Calculated properties

Q: What does DFT-r2SCAN give for YbSi (Cmcm) ((100) biaxial strain, ε = +1%)?
A: The cell volume per atom is 23.2 Å^3/atom.

Task: estimate the vdW-DF-C09 result for sphalerite-type cadmium selenide (uniaxial strain ∥ [001]: -3%).
Answer: min. optical phonon freq. at Γ (imag. as negative) 175.5 cm^-1

Q: What does PBE+D3 give for MgLu2S4 (Fd-3m) (started as Fd-3m) (remark: doubtful: it includes the strain energy of another functional's geometry)?
A: The enthalpy of formation is -2.01 eV atom⁻¹.

Task: estimate the MACE-MPA-0 (machine-learned potential) result for IrMoO5 (Amm2) (+1.2% biaxial strain in the (001) plane).
Answer: energy relative to the unstrained structure 4.834 meV atom⁻¹ and average in-plane normal stress (+ tensile, − compressive) 4.611 GPa

Task: estimate the DFT-PBE result for Ge₅C₃ (P4̄3m) (+2% [001] uniaxial strain, lateral dimensions fixed).
Answer: min. optical phonon freq. at Γ (imag. as negative) 136.0 cm^-1

In experiments on NiCO3 (R-3c), the volume is 8.98 Å³/atom (diffraction).
Q: What does DFT-PBEsol give for gaspéite (nickel(II) carbonate)?
A: The cell volume per atom is 8.7 Å^3/atom.

Q: What does revPBE give for a sheet of ZnIn2S4 (+1.2% biaxial strain in its plane)?
A: The calculated energy gap is 0.00 eV.

In experiments on VBO3 (R-3c), a = 4.573, c = 14.32 Å (diffraction).
Q: What does DFT-PBE give for calcite-type vanadium borate (R3̄c) (spin-restricted)?
A: The lattice parameter a is 4.623 Å, the lattice constant c is 14.61 Å, the ρ_calc is 4.043 g/cc and the nearest-neighbor distance averaged over all atoms is 1.517 Å.